Na2CuSi4O10 (P-1): calculated and measured properties

Density: expt.: 2.9 g/cm³ (litidionite type, triclinic, single crystal) | calculated: r2SCAN+U 2.97 g/cm³; DFT (r2SCAN) 2.97 g/cm³
Volume: expt.: 13.15 Å³/atom (diffraction); 12.58 Å³/atom (diffraction) | calculated: DFT (r2SCAN) 12.55 Å³/atom; r2SCAN+U 12.55 Å³/atom